Computed values

HSE06+D3(BJ) gives neutral antisite Sn on the Pt sublattice (site 2 of 3) in SnPt$_{3}$S$_{4}$Se$_{4}$ in P3m1, #156 (36-atom cell) a calculated widest gap near the Fermi level of 0.612 eV and a calculated gap between filled and empty levels of 0.612 eV. TASK gives Cs2U2O7 in C2/m a calculated widest gap near the Fermi level of 2.125 eV and a calculated gap between filled and empty levels of 2.125 eV. AM05 predicts that a Cl substitutional on S in MgHgS$_{2}$ in I$\bar{4}$2d, #122 (1 in 16) has a calculated widest gap near the Fermi level of 1.461 eV and a calculated gap between filled and empty levels of 0.000 eV. PBE0 gives an Ag substitutional on K in Fr$_{2}$KFeF$_{6}$ in Fm$\bar{3}$m, #225 (1 in 4) a calculated widest gap near the Fermi level of 4.883 eV, a calculated gap between filled and empty levels of 4.883 eV, a net spin moment of the cell of 20 μB and a largest spin moment on one atom of 4.347 μB. In the lab, undoped ZnIn2Se4 (phase not stated) shows a band gap of 1.82 eV (single crystal, photoelectric measurements). DFT-PBEsol predicts that a P substitutional on Se in zinc indium selenide in P$\bar{4}$2m, #111 (1 in 16) (remark: doubtful) has a calculated widest gap near the Fermi level of 0.322 eV. DFT-PBEsol gives neutral antisite Al on the In sublattice in InAl$_{2}$BN$_{4}$ in P$\bar{4}$2m, #111 (32-atom cell) a calculated widest gap near the Fermi level of 2.208 eV and a calculated gap between filled and empty levels of 2.208 eV. HSE12s gives NdSeF in P4/nmm a calculated widest gap near the Fermi level of 1.595 eV, a calculated gap between filled and empty levels of 1.595 eV and a largest spin moment on one atom of 2.951 μB. HSE12 predicts that a neutral Sr vacancy (site 2 of 2) in Sr4FeSbO8 in Cmmm (28-atom cell) (remark: not the ground state) has a calculated widest gap near the Fermi level of 1.715 eV, a calculated gap between filled and empty levels of 1.715 eV, a net spin moment of the cell of 8 μB and a largest spin moment on one atom of 3.582 μB. In experiments on BaSnO3 (Pm-3m), the band gap is 3.2 eV (perovskite). HSEsol gives cubic BaSnO3 in Pm-3m a calculated widest gap near the Fermi level of 2.408 eV and a calculated gap between filled and empty levels of 2.408 eV. mBEEF gives a neutral Se-site vacancy (site 2 of 2) in HgZn$_{7}$S$_{6}$Se$_{2}$ in P3m1, #156 (48-atom cell) a calculated widest gap near the Fermi level of 1.557 eV and a calculated gap between filled and empty levels of 1.557 eV. HLE16 gives neutral antisite Se on the S sublattice (site 3 of 4) in Zr$_{2}$TiS$_{4}$Se$_{2}$ in Cm, #8 (36-atom cell) a calculated widest gap near the Fermi level of 0.546 eV and a calculated gap between filled and empty levels of 0.546 eV. When WO3 (P21/c) is measured, the band gap is 2.7 eV (indirect). r2SCANh predicts that monoclinic tungsten(VI) oxide in P2$_{1}$/c, #14 has a calculated widest gap near the Fermi level of 2.807 eV and a calculated gap between filled and empty levels of 2.807 eV. DFT-r2SCAN gives a neutral Ga-on-Al antisite (site 4 of 4) in Ga4Al4N7P in Cm (32-atom cell) a calculated widest gap near the Fermi level of 0.271 eV and a calculated gap between filled and empty levels of 0.271 eV. r2SCAN+D3(BJ)-ATM gives a P substitutional on S (site 1 of 7) in Hf$_{2}$Zr$_{2}$S$_{7}$Se in P3m1, #156 (1 in 28) (remark: doubtful) a calculated widest gap near the Fermi level of 0.583 eV. Experimentally, undoped AgGaS2 (I-42d) has a band gap of 2.7 eV (77 K, photoluminescence excitation). DFT-HSE06 gives a Bi substitutional on Ag in tetragonal silver thiogallate (1 in 8) a calculated widest gap near the Fermi level of 1.324 eV and a calculated gap between filled and empty levels of 0.514 eV. r2SCAN+D3(BJ) gives a Se substitutional on Br in SnZrBr$_{6}$ in R$\bar{3}$, #148 (1 in 24) a calculated widest gap near the Fermi level of 1.038 eV and a calculated gap between filled and empty levels of 0.303 eV. DFT-HSE06 predicts that a Se substitutional on S in SrTlSCl in R3m, #160 (1 in 7) has a calculated widest gap near the Fermi level of 3.607 eV and a calculated gap between filled and empty levels of 3.607 eV. DD-r2SCANH predicts that sodium aluminum fluoride in P2$_{1}$/c, #14 has a calculated widest gap near the Fermi level of 13.92 eV and a calculated gap between filled and empty levels of 13.92 eV. DFT-PBEsol gives Sn$_{3}$PtS$_{4}$Se$_{4}$ in Pm, #6 a calculated widest gap near the Fermi level of 0.529 eV and a calculated gap between filled and empty levels of 0.529 eV. PBEsol+D3 predicts that In$_{2}$Al$_{6}$SnSb$_{7}$ in Imm2, #44 (far pair) (remark: doubtful: the cells may differ in a second way, such as a distortion that only some of them made, so their differences needn't come from the stated change) has a calculated widest gap near the Fermi level of 0.474 eV. DFT-HSE06 gives a Br substitutional on Te (site 2 of 4) in Cd$_{7}$Se$_{3}$Te$_{4}$ in P1, #1 (1 in 8) a calculated widest gap near the Fermi level of 1.151 eV and a calculated gap between filled and empty levels of 0.000 eV. HSEsol gives a neutral S-site vacancy (site 2 of 4) in Cd$_{5}$ZnS$_{4}$Te$_{2}$ in P3m1, #156 (36-atom cell) a calculated widest gap near the Fermi level of 0.669 eV and a calculated gap between filled and empty levels of 0.669 eV. DFT (LDA) gives a Sb substitutional on P (site 1 of 2) in Al$_{3}$PAs$_{2}$ in Pm, #6 (1 in 8) a calculated widest gap near the Fermi level of 1.376 eV and a calculated gap between filled and empty levels of 1.376 eV. mBJ predicts that a Sn substitutional on As in CaMgAsO$_{4}$F in C2/c, #15 (1 in 4) has a calculated widest gap near the Fermi level of 3.022 eV and a calculated gap between filled and empty levels of 2.432 eV.